When Rb2HgTe in Fm-3m, #225 is calculated with PET-OMat-S (machine-learned potential), the bulk modulus B is 12 GPa. When Na2HgSnCl6 in R3, #146 is calculated with GGA-PBEsol, the C13 is 22.82 GPa, the C33 is 36.14 GPa, the C44 is 8.78 GPa, the Voigt-Reuss-Hill Poisson ratio ν_VRH is 0.376, the polycrystalline longitudinal sound velocity is 3.211 km s⁻¹ and the polycrystalline shear wave velocity is 1.432 km s⁻¹. We ran HSE on LaNi2P2 in I4/mmm, #139 and found that its calculated bandgap is 0.0 eV. Experiment gives it a band gap of 0 eV (metallic, no gap). We ran HSE on Ni6InSb in P-6m2, #187 and found that its near-Fermi-level density of states (DOS, window half-width ≈ 0.2 eV) is 0.369 states/eV per atom.